## Ga5P3As2 (R3m), -3% uniaxial strain along [1-100]
GFN1-xTB (tight binding) results
mean atomic volume: 22.7 Å³ per atom

## ScBN₂ (C2/m, No. 12), (001) plane strained biaxially by -1.2%
PBE results
D(E) averaged from about 0.2 eV below to about 0.2 eV above EF: 0.139 states/eV per atom
elastic strain energy: 4.634 meV atom⁻¹
average in-plane stress (σxx + σyy)/2 (tensile > 0): -6.377 GPa

## MgTi₂O₄ spinel (Fd-3m, No. 227)
PBEsol results
D(E) averaged from about 0.4 eV below to about 0.4 eV above EF: 0.570 states/eV per atom
spin polarization near EF: 6.70 %
largest atomic spin magnetic moment: 0.127 Bohr magnetons

## Fe₃Ni (Pm-3m, No. 221), cell parameters taken from Fe₃Pt
RPBE results
D(E) averaged from about 0.2 eV below to about 0.2 eV above EF: 1.261 states/eV per atom
spin polarization near EF: -75.54 %
largest atomic spin magnetic moment: 2.768 Bohr magnetons

## Sc₃GaO₆ (R3, No. 146), (11-20) plane strained biaxially by +1.5%
r2SCAN results
remark: doubtful
CBM effective mass: 1.80 m₀

## InB₃N₄ (Imm2, No. 44)
LDA results
mean atomic volume: 11.0 Å³ per atom

## ZrWSi₄ (F222, No. 22)
MACE-MPA-0 (machine-learned potential) results
remark: without LO-TO splitting
ω_max(Γ): 375 cm-1

## Co₂PCl (R3m, No. 160), under 4 GPa
rev-vdW-DF2 results
volumetric strain: -7.584 %

## Ta₃VO₁₀ (Pm, No. 6), uniaxial [100] strain of -2%
PET-OMat-S (machine-learned potential) results
mean atomic volume: 13.6 Å³ per atom

## Mg3Cd4SeTe6 (Cm)
optB86b-vdW results
remark: doubtful: it includes the strain energy of another functional's geometry
formation energy: -0.61 eV atom⁻¹

## KYS₂ (R-3m, No. 166), under 3 GPa
HSEsol results
calculated VBM–CBM gap: 3.13 eV
experiment: KYS2 (R-3m): band gap = 4.01 eV (doped, band edge in photoluminescence excitation)

## rock-salt KBr
PBE+D3 results
mean atomic volume: 37.3 Å³ per atom
experiment: volume = 35.69 Å³/atom (diffraction)

## ZnY₂Se₄ spinel
PBE results
formation energy: -1.52 eV atom⁻¹

## MoCd6 (Fm-3m)
MACE-MPA-0 (machine-learned potential) results
compression modulus: 77 GPa

## SnHgBi₄Te₈, freestanding sheet
HSE06@PBE results
remark: doubtful
electron affinity: 4.88 eV

## YCd₃ (Fm-3m, No. 225)
PBEsol results
C44: 41.47 GPa
Poisson's ratio (Hill): 0.329
longitudinal sound velocity vl (polycrystalline): 3.597 km s⁻¹
transverse elastic wave velocity in the polycrystal: 1.816 km s⁻¹
θD^el: 216.7 K